Simulation summary

r²SCAN+rVV10 run on orthorhombic Cu3TaTe2S2 (Cmm2, orthorhombic) finished: enthalpy of formation = -0.49 eV/atom
r2SCAN run on tetragonal Mn2Fe5Al (P4/mmm, tetragonal) finished: enthalpy of formation = -0.03 eV/atom
HSE06+D3 run on Sc3Ga5O12 (Ia-3d) finished: enthalpy of formation = -2.65 eV/atom
r2SCAN run on rock-salt ZrN (Fm-3m) finished: enthalpy of formation = -1.94 eV/atom [experiment: formation enthalpy -365.3 kJ/mol (298 K, NIST-JANAF thermochemical tables)]
rev-vdW-DF2 run on rhombohedral AlS (R3m, rhombohedral) finished: enthalpy of formation = -0.96 eV/atom
HSE06 run on monoclinic Na3Mg2SbS6 (C2/m, monoclinic) finished: enthalpy of formation = -1.11 eV/atom
r²SCAN+rVV10 run on orthorhombic BiMg2VO6 (Cmcm, orthorhombic) finished: enthalpy of formation = -2.52 eV/atom
r²SCAN+rVV10 run on orthorhombic CaGa2S4 (Cccm, orthorhombic) finished: enthalpy of formation = -1.31 eV/atom
r²SCANh run on Ca2CuBe2P3 (P63/mmc) finished: enthalpy of formation = -0.90 eV/atom
r2SCAN run on trigonal ordered Zr0.5Ti0.5As (P-3m1, trigonal) finished: enthalpy of formation = -1.16 eV/atom
r²SCAN+rVV10 run on monoclinic Ag2MgSiS4 (Pc, monoclinic) finished: enthalpy of formation = -0.78 eV/atom
LDA run on orthorhombic AuGeTe (Pmn21, orthorhombic) finished: enthalpy of formation = -0.04 eV/atom
r²SCAN0 run on α-BeO finished: enthalpy of formation = -3.04 eV/atom [experiment: formation enthalpy -145.4 kcal/mol (α, 298 K)]
r2SCAN run on monoclinic Zr5Rh2 (C2/c, monoclinic) finished: enthalpy of formation = -0.43 eV/atom
r2SCAN run on cubic Li3Pb (Fm-3m, cubic) finished: enthalpy of formation = -0.39 eV/atom
r²SCANh run on monoclinic ZnBe2Te3 (Cc, monoclinic) finished: enthalpy of formation = -0.53 eV/atom
r2SCAN run on α-ThSi2-type LaSi2 finished: enthalpy of formation = -0.70 eV/atom [experiment: formation enthalpy -183 kJ/mol (298 K)]
r2SCAN run on PrGeH (Cmcm) finished: enthalpy of formation = -0.84 eV/atom
r2SCAN run on BaSr3Sn4O12 (Pm) finished: enthalpy of formation = -2.47 eV/atom
r2SCAN run on MgAlCrS4 (Imma) finished: enthalpy of formation = -1.32 eV/atom
r²SCAN+U run on orthorhombic FeO (Immm, orthorhombic) finished: enthalpy of formation = -1.41 eV/atom [experiment: FeO (Fm-3m): formation enthalpy -271.9 kJ/mol, or -1.409 eV/atom (298 K)]
r2SCAN run on monoclinic Ca2Pd2Ga (C2/c, monoclinic) finished: enthalpy of formation = -0.80 eV/atom
r²SCAN+U run on hexagonal NaFeO2 (P63/mmc, hexagonal) finished: enthalpy of formation = -1.78 eV/atom [experiment: Na2Fe2O4 (phase not stated): formation enthalpy -1330.5 kJ/mol (298 K)]
HSE06+D3 run on orthorhombic AgMg2AlS4 (Pmn21, orthorhombic) finished: enthalpy of formation = -1.25 eV/atom
r2SCAN run on monoclinic Fe2Pd5 (C2/c, monoclinic) finished: enthalpy of formation = -0.13 eV/atom
r2SCAN run on tetragonal AgCuAl2Te4 (I-4, tetragonal) finished: enthalpy of formation = -0.42 eV/atom
r2SCAN run on tetragonal Ta5Ge3 (I4/mcm, tetragonal) finished: enthalpy of formation = -0.42 eV/atom
PBEsol run on orthorhombic Sc6SbSe4 (Cmcm, orthorhombic) finished: enthalpy of formation = -1.44 eV/atom
r²SCAN+rVV10 run on Mn8Co (I4/mmm) finished: enthalpy of formation = -0.04 eV/atom
r2SCAN run on cubic ordered Mg0.5Cd0.5Ag (Fm-3m, cubic) finished: enthalpy of formation = -0.15 eV/atom
r2SCAN run on trigonal PbAs2O6 (P-31m, trigonal) finished: enthalpy of formation = -1.39 eV/atom
r²SCAN+rVV10 run on monoclinic C2H5N3S2 (P21/c, monoclinic) finished: enthalpy of formation = -0.17 eV/atom